DFT results

Compound & Symmetry & System & measured & Method & Volume [Å³/atom] \\
\hline
Sb4Se3 & R-3m & -1% uniaxial strain along [1-100] & - & optPBE-vdW & 29.7 \\
Al$_2$CO & P-4m2, tetragonal & - & - & r2SCAN & 11.1 \\
VCo & P2/m & - & - & PBEsol & 11.3 \\
ordered Mg$_{0.75}$Cd$_{0.25}$O & P-43m, cubic & - & - & r2SCAN & 12.9 \\
SiGe & P-6m2 & +0.5% biaxial strain in the (0001) plane & - & Tersoff (force field) & 21.4 \\
B4 ZnO & - & -0.8% biaxial strain in the (11-20) plane & unstrained ZnO (P63mc): volume 11.90 Å³/atom (293 K, diffraction) & PET-OMAD-S (machine-learned potential) & 11.7 \\
Au$_2$Mg$_2$Ca & I4/mmm, tetragonal & - & - & r2SCAN & 22.2 \\
CuTl3Sb2Te2 & P-4m2 & - & - & rev-vdW-DF2 & 36.2 \\
InIr$_2$Sc & Fm-3m, cubic & - & - & LDA & 15.9 \\
B19 PtV & - & +0.8% uniaxial strain along [010] & unstrained PtV (P4/mmm): volume 14.08 Å³/atom (diffraction) & PBEsol & 13.8 \\
PbSr$_2$BaSb$_2$O & I4mm, tetragonal & - & - & HSE06 & 31.1 \\
WPtSrO$_6$ & P312, trigonal & - & - & r²SCAN+D3(BJ)-ATM & 14.0 \\
ScO2 & C2/m & +3% uniaxial strain along [100] & - & PBEsol & 10.5 \\
Heusler YAu2In & Fm-3m & - & volume 20.58 Å³/atom (diffraction) & r2SCAN & 21.0 \\
Ge$_5$Si$_2$C & P3m1, trigonal & - & - & HISS & 18.9 \\
La$_2$MgY & Fm-3m, cubic & - & - & MS-PBEl & 33.3 \\
Al2BP2As & P3m1 & - & - & r2SCAN & 18.3 \\
Pd4AuIn & C2/m & at 12 GPa & - & r²SCAN+SOC & 15.0 \\
ordered Pb$_2$BeS$_{1.5}$Se$_{1.5}$ & C2/m, monoclinic & - & - & MACE-MPA-0 (machine-learned potential) & 27.6 \\
RhHgTlI$_6$ & P312, trigonal & - & - & PBEsol & 37.6 \\
Nb2Zn & P4/nmm & - & - & r2SCAN & 17.0 \\
YCa$_2$Se$_3$ & C2/m, monoclinic & - & - & HSE06 & 25.1 \\
MnZr$_3$O & Pm-3m, cubic & - & - & PET-OMat-S (machine-learned potential) & 18.1 \\
AgGa2AsTe2 & I-4m2 & - & - & HSE06 & 28.0 \\